DFT results

## La4 Mg4 N4 O3 S1 (Cm, #8), +4.5% biaxial strain in the (001) plane
PBEsol0 results
computed smallest valence-to-conduction band gap at the same k-point: 2.507 eV

## As2 Cr3 O8 (P$\bar{1}$, #2), on the lattice of Cu3As2O8
DFT-HSE06 results
magnetic moment: 0.92 μB/atom

## TlSe-type In$_{0.5}$Ga$_{0.5}$Se, +2.4% biaxial strain in the (001) plane
DFT-HSE06 results
computed energy gap: 0.33 eV

## TiOBr (Pmmn)
rVV10 results
bulk modulus: 40 GPa
experiment: bulk modulus 33.7 GPa (orthorhombic layered oxyhalide, ambient-pressure phase, 300 K, synchrotron x-ray powder diffraction)

## D022 niobium trialuminide (I4/mmm, #139), +2% biaxial strain in the (110) plane
HISS results
volume per atom: 16.2 Å³ per atom

## orthorhombic CaVO$_{3}$ (Pnma, #62), at 8 GPa
DFT-r2SCAN results
lattice parameter a: 5.290 Å
b: 7.435 Å
c-axis length: 5.251 Å
volumetric mass density: 4.470 g/cc
mean NN distance: 1.982 Å
distance from calcium to the closest atom in its first coordination shell: 2.330 Å
experiment: CaVO3 (orthorhombic GdFeO3-type perovskite, Pnma): b = 7.543 Å (four-axes X-ray diffraction, on the paper's own axes); CaVO3 (perovskite type, Pnma) at ambient pressure: density 4.291 g/cm³ (X-ray cell volume)

## Cs2N3I (P4/mbm)
PBEsol+D3(BJ) results
volume per atom: 27.7 Å³ per atom

## H1 I1 S1 Ti1 (R3m, #160)
HSE06+BSE results
ground-state direct-exciton binding energy: 0.191 eV
excitation energy of the lowest-lying bright excitonic state: 1.872 eV
strong optical absorption onset E$_{onset}$ at 10 μm⁻¹: 1.765 eV

## U1 V2 (Fd$\bar{3}$m, #227), +4.5% uniaxial strain along [001]
HISS results
volume per atom: 15.9 Å³ per atom

## Ca1 O3 P1 (R$\bar{3}$, #148)
Hartree-Fock results
median energy of optical transitions: 17.19 eV

## Fe6 Si1 (R$\bar{3}$m, #166), at 7.5 GPa
DFT (LDA) results
magnetic moment: 1.61 μB/atom

## Mg3 S4 Te2 Zn3 (P3m1, #156)
DFT-r2SCAN results
direction-averaged hole mass m$_{h}$ (harmonic mean): 0.447 mₑ

## Ca1 Cd1 H1 P1 (P6$_{3}$mc, #186), -1% biaxial strain in the (0001) plane
DD-RSH-CAM results
computed energy gap: 1.98 eV

## GdAg2In (Pm-3m)
PET-OMat-S (machine-learned potential) results
volume per atom: 22.8 Å³ per atom
experiment: GdAg2In (Fm-3m): volume 21.12 Å³/atom (diffraction)

## beta-CuCNS (R3m), +1.6% uniaxial strain along [11-20]
DFT-PBEsol results
remark: doubtful
conduction-band effective mass: 1.44 mₑ

## Li2CN2 (I4/mmm), -0.5% biaxial strain in the (001) plane
DFT-PBEsol results
computed smallest valence-to-conduction band gap at the same k-point: 3.658 eV

## Ba3 O7 Sc2 (I4/mmm, #139)
DFT-PBEsol results
remark: doubtful: the average over energy may be far from the value at the Fermi level itself, and can even change the other way
electronic DOS in a window of about ±0.4 eV centered on the Fermi energy: 0.933 states/eV per atom

## FeMg6Ge2 (P-62m), -3% biaxial strain in the (11-20) plane
HSE03 results
computed energy gap: 0.00 eV

## C$_{9}$H$_{4}$IN$_{3}$S$_{2}$ (P2$_{1}$/c, #14)
HSE06+D3 results
volume per atom: 14.3 Å³ per atom

## Sr3Pd7Cu2 (R-3m), at 2.5 GPa
DFT-r2SCAN results
computed energy gap: 0.00 eV

## Cl6 Cs2 Np1 (Fm$\bar{3}$m, #225)
MACE-MPA-0+D3(BJ) (machine-learned potential) results
G$_{VRH}$: 6.09 GPa
aggregate Young's modulus Y (VRH): 15.24 GPa
stiffness matrix element C11: 16.33 GPa
stiffness matrix element C12: 7.16 GPa
stiffness matrix element C44: 7.36 GPa
Poisson's ratio (Hill): 0.251

## Co12 Mo2 Nb1 W1 (P$\bar{6}$m2, #187)
DFT-r2SCAN results
magnetic moment: 0.32 μB/atom

## Fe2CoSn (F-43m)
PET-OMat-S (machine-learned potential) results
G$_{VRH}$: 66.89 GPa
aggregate Young's modulus Y (VRH): 173.5 GPa
stiffness matrix element C11: 189.9 GPa
stiffness matrix element C12: 119.0 GPa
stiffness matrix element C44: 102.2 GPa
Poisson's ratio (Hill): 0.297

## In3Ga4BSb8 (P3m1)
DFT-r2SCAN results
volume per atom: 29.9 Å³ per atom